{"formula": "tetragonal TiTa4Mn5(110) slab", "sg": "P4/mmm, tetragonal", "case": "4.3-Å-thick slab", "xc": "DFT-r2SCAN", "remark": "doubtful", "D(E) averaged from about 0.2 eV below to about 0.2 eV above E_F [states/eV per atom]": 0.953, "spin polarization around the Fermi energy [%]": -35.62, "largest single-site spin moment (m_max) [μ_B]": 2.952}
{"formula": "orthorhombic Ga3NAs2", "sg": "C2221, orthorhombic", "case": "neutral vacant gallium site (next to 1 N), simulation box of 24 atoms", "xc": "DFT-r2SCAN", "largest atomic shift in the host crystal [angstrom]": 1.169}
{"formula": "tetragonal chromium monosilicide (CrSi)", "sg": "P4/nmm, tetragonal", "xc": "DFT (LDA)", "remark": "doubtful: it includes the strain energy of another functional's geometry", "formation enthalpy [eV atom⁻¹]": -0.3, "measured": "CrSi (P213): formation enthalpy = -15 kcal/mol, or -0.325 eV/atom (298 K)"}
{"formula": "trigonal Zr6AuBi2", "sg": "P31m, trigonal", "xc": "WC", "D(E) averaged from about 0.4 eV below to about 0.4 eV above E_F [states/eV per atom]": 0.777}
{"formula": "monoclinic ordered HfS1.6Se0.4", "sg": "C2/m, monoclinic", "xc": "r2SCAN+D3(BJ)", "calculated E_gap [eV]": 1.2, "measured": "HfS1.6Se0.4 (alloy, P-3m1): band gap = 1.73 eV (300 K, optical absorption edge)"}
{"formula": "monoclinic In2Sb2TeS5", "sg": "Cm, monoclinic", "xc": "r2SCAN+D3(BJ)-ATM", "volume [Å3/atom]": 25}
{"formula": "tetragonal Ba3AsClBr2", "sg": "P4/mmm, tetragonal", "xc": "DFT-r2SCAN", "volume [Å3/atom]": 40}
{"formula": "triclinic Cd5ZnSe6", "sg": "P1, triclinic", "case": "substitutional aluminum on the cadmium site (site 1 of 5), sublattice concentration 1/10", "xc": "PET-OMAD-S (machine-learned potential)", "substitutional energy [eV]": -0.1}
{"formula": "monoclinic Sc2Ta3C4", "sg": "C2/m, monoclinic", "case": "neutral vacant scandium site, simulation box of 27 atoms", "xc": "DFT-PBEsol", "D(E) averaged from about 0.4 eV below to about 0.4 eV above E_F [states/eV per atom]": 0.312}
{"formula": "triclinic ordered Sn0.5Ge2.5C", "sg": "P1, triclinic", "case": "neutral vacant tin site, simulation box of 32 atoms", "xc": "DFT (LDA)", "D(E) averaged from about 0.4 eV below to about 0.4 eV above E_F [states/eV per atom]": 0.188}
{"formula": "tetragonal FrNaH2(100) slab", "sg": "P4/nmm, tetragonal", "case": "9.0-Å-thick slab", "xc": "HISS", "calculated minimum direct energy gap [eV]": 3.705}
{"formula": "tetragonal PtIn6", "sg": "P4/mmm, tetragonal", "case": "substitutional cobalt on the platinum site, sublattice concentration 1/4", "xc": "DFT-PBEsol", "D(E) averaged from about 0.4 eV below to about 0.4 eV above E_F [states/eV per atom]": 0.507}
{"formula": "orthorhombic Hf3CP", "sg": "Cmcm, orthorhombic", "xc": "DFT-r2SCAN", "ρ_calc [g/cm^3]": 12.11, "mean distance to the closest neighbouring atom [angstrom]": 2.339, "unit-cell edge length a [angstrom]": 3.411, "unit cell dimension b [angstrom]": 10.89, "cell length c [angstrom]": 8.543, "average distance from Hf to its 2 nearest neighbors [angstrom]": 2.278}
{"formula": "monoclinic HgIn2PbCl4(010) slab", "sg": "C2/m, monoclinic", "case": "4.3-Å-thick slab", "xc": "DFT-PBEsol", "E_vac − E_VBM [eV]": 5.6}
{"formula": "tetragonal Sc3CoZn2(110) slab", "sg": "P4/mmm, tetragonal", "case": "6.8-Å-thick slab", "xc": "BEEF-vdW", "remark": "doubtful: it includes the strain energy of another functional's geometry", "E_surf [J/m²]": 1.4}
{"formula": "tetragonal ScFe2Pt9", "sg": "P4/mmm, tetragonal", "case": "substitutional cobalt on the platinum site (site 4 of 4), 2.78% Co doping", "xc": "DFT-r2SCAN", "remark": "not the ground state", "D(E) averaged from about 0.4 eV below to about 0.4 eV above E_F [states/eV per atom]": 0.628, "spin polarization around the Fermi energy [%]": -12.39, "M_tot per cell [μ_B]": 42.4, "largest single-site spin moment (m_max) [μ_B]": 3.642}
{"formula": "TiAl", "sg": "R-3m", "case": "(0001) surface, 9.1 Å film", "xc": "HISS", "remark": "doubtful: it includes the strain energy of another functional's geometry", "E_surf [J/m²]": 0.7}
{"formula": "monoclinic Co3CuNi", "sg": "Cm, monoclinic", "xc": "DFT (LDA)", "remark": "doubtful: it includes the strain energy of another functional's geometry", "formation enthalpy [eV atom⁻¹]": 0.1}
{"formula": "LiH2N", "case": "neutral vacant lithium site in a sheet, 48-atom simulation cell, with respect to the elemental phases", "xc": "DFT (LDA)", "remark": "doubtful: it includes the strain energy of another functional's geometry", "formation enthalpy [eV]": 3.3}
{"formula": "orthorhombic SrIrIn2(001) slab", "sg": "Cmcm, orthorhombic", "case": "8.0-Å-thick slab", "xc": "r2SCAN+SOC", "calculated E_gap [eV]": 0.0}
{"formula": "Pb4SSe2Te", "sg": "R3m", "case": "(11-20) surface, 6.5 Å film", "xc": "DFT-r2SCAN", "electron affinity (EA) [eV]": 3.9}
{"formula": "La3Pt2CuIn3", "sg": "P-62m", "case": "(10-10) surface, 20.0 Å film", "xc": "DFT-r2SCAN", "E_surf [J/m²]": 1.2}
{"formula": "tetragonal MnFe2Ni3", "sg": "P4/mmm, tetragonal", "xc": "WC", "D(E) averaged from about 0.4 eV below to about 0.4 eV above E_F [states/eV per atom]": 0.995, "spin polarization around the Fermi energy [%]": 5.35, "largest single-site spin moment (m_max) [μ_B]": 2.593}
{"formula": "orthorhombic CdZn5O6", "sg": "C222, orthorhombic", "xc": "r2SCAN0", "calculated largest energy gap near the Fermi level [eV]": 3.049, "calculated HOMO-LUMO gap [eV]": 3.049}
{"formula": "Mo2S3Se", "sg": "R3m", "case": "I substituting for Se (site 1 of 2), 1 in 6", "xc": "optB86b-vdW", "remark": "doubtful", "M_tot per cell [μ_B]": 0.289, "largest single-site spin moment (m_max) [μ_B]": 0.048}
{"formula": "BeHg5Te6", "sg": "Cm", "case": "(010) surface, 20.2 Å film", "xc": "DFT-HSE06", "electron affinity (EA) [eV]": 4.3}
{"formula": "tetragonal Mg9InGa2", "sg": "P4/mmm, tetragonal", "case": "substitutional germanium on the gallium site, 12.5% Ge doping", "xc": "DFT-r2SCAN", "average bond length at the dopant site (12 nearest neighbors) [angstrom]": 3.062, "per-atom volume change ΔV/V_0 [%]": -0.098}
{"formula": "orthorhombic Cu12AlAg3", "sg": "Immm, orthorhombic", "xc": "PET-OMAD-S (machine-learned potential)", "remark": "doubtful", "excess enthalpy over a mechanical mixture of Immm Cu3Al and Immm Cu3Ag [meV/atom]": 4.185}
{"formula": "K4Pd2H6BrCl", "sg": "Imm2", "xc": "TM", "average electron effective mass [m_e]": 0.71}
{"formula": "monoclinic ordered Sn0.25Si0.75", "sg": "Cm, monoclinic", "xc": "HISS", "calculated largest energy gap near the Fermi level [eV]": 0.947, "calculated HOMO-LUMO gap [eV]": 0.947}
{"formula": "trigonal Pb6SSe2Te3", "sg": "P3m1, trigonal", "case": "substitutional iodine on the selenium site (site 2 of 2), sublattice concentration 1/8", "xc": "DFT-PBEsol", "remark": "doubtful", "substitutional energy [eV]": 0.1}
{"formula": "rhombohedral Nb2V3Fe", "sg": "R-3m, rhombohedral", "case": "substitutional osmium on the iron site, sublattice concentration 1/4", "xc": "revTPSS", "D(E) averaged from about 0.4 eV below to about 0.4 eV above E_F [states/eV per atom]": 1.005}